With LDA (VWN), we obtain for Ba<sub>2</sub>TiSnO<sub>6</sub> in Fm-3m a theoretical energy gap of 2.61 eV.

With PBE0@PBE, we obtain for Ge<sub>3</sub>N<sub>4</sub> in I-43d a theoretical energy gap of 4.04 eV.

With HSE06@PBE, we obtain for LaYAl<sub>2</sub>O<sub>6</sub> in I-42m (-1.2% axial strain in the [100] direction) a theoretical energy gap of 5.38 eV.

Calculations on a 2D sheet of ZnWO<sub>4</sub> with DFT (LDA) yield a theoretical energy gap of 3.44 eV.

With hybrid DFT (HSE06), we obtain for BaTiO3 in Amm2 (+1.5% biaxial strain in the (010) plane) a theoretical energy gap of 3.46 eV. Experiment gives BaTiO3 (perovskite) a band gap of 3.2 eV (approximate, undoped).

Calculations on Hf5ZrN6 in P2/m (+2% biaxial strain in the (001) plane) with r2SCAN+rVV10 yield a theoretical energy gap of 0.00 eV.

With DFT (r2SCAN), we obtain for ScHf<sub>5</sub> in P-62m (under 4 GPa) a theoretical energy gap of 0.00 eV.

With BLYP, we obtain for InGaScAlO<sub>6</sub> in Cm (+1.2% equibiaxial strain in (001)) a theoretical energy gap of 2.13 eV.

Calculations on Pb<sub>2</sub>SeTe in R-3m with DFT-PBE yield a theoretical energy gap of 0.48 eV. Experiment gives PbSe0.5Te0.5 (alloy, Fm-3m) a band gap of 0.3 eV (300 K, optical gap).

With revTPSS, we obtain for a 2D sheet of InGaS<sub>2</sub> a theoretical energy gap of 2.30 eV.

With DFT (r2SCAN), we obtain for Al<sub>4</sub>Sb<sub>3</sub>P in P-43m a theoretical energy gap of 1.20 eV.

Calculations on ReMoS<sub>2</sub>Te<sub>2</sub> in P3m1 (+2% (0001) biaxial strain, out-of-plane dimension fixed) with DFT (r2SCAN) yield a theoretical energy gap of 0.00 eV.

Calculations on MgHgZnS<sub>3</sub> in P3m1 (-2.4% (0001) biaxial strain, out-of-plane dimension fixed) with r2SCAN+D3(BJ) yield a theoretical energy gap of 1.50 eV.

Calculations on SrAl2HfO6 in R32 with HSE06@PBE yield a theoretical energy gap of 5.49 eV.

With GW (G0W0 from PBE), we obtain for alpha-LiAlO<sub>2</sub> a theoretical energy gap of 8.94 eV.

Calculations on CSi<sub>9</sub> in Cm (-1.2% axial strain in the [001] direction) with DFT (r2SCAN) (remark: doubtful: the gap is so narrow that the bands may be crossed or inverted) yield a theoretical energy gap of 0.03 eV.

Calculations on Co<sub>3</sub>Ni<sub>4</sub>Cu<sub>3</sub> in P3m1 with vdW-DF yield a theoretical energy gap of 0.00 eV.

Calculations on InGa<sub>3</sub>P<sub>2</sub>As<sub>2</sub> in Amm2 with PBE+D3(BJ) yield a theoretical energy gap of 0.42 eV.

Calculations on a 2D sheet of SnGeSeTe (ΔL/L<sub>0</sub> = +1.6% along the in-plane direction orthogonal to a shortest lattice vector, other dimensions clamped) with HSE06@PBE (remark: doubtful: the step to a band edge, which was taken from another method's bands, may not hold here) yield a theoretical energy gap of 0.92 eV.

With optB86b-vdW, we obtain for CrSi4NbN6 in P-3m1 a theoretical energy gap of 0.00 eV.

Calculations on a 2D sheet of HfZrS<sub>2</sub>Se<sub>2</sub> (biaxially strained in plane by -2%) with HSE03 yield a theoretical energy gap of 0.88 eV.

Calculations on NbW<sub>2</sub>Mo in P2/m with TPSS yield a theoretical energy gap of 0.00 eV.

With DFT (r2SCAN), we obtain for HfZrO<sub>4</sub> in I4<sub>1</sub>/a a theoretical energy gap of 4.85 eV.

Calculations on SrMgSe<sub>2</sub> in R-3m with GLLB-SC yield a theoretical energy gap of 4.27 eV.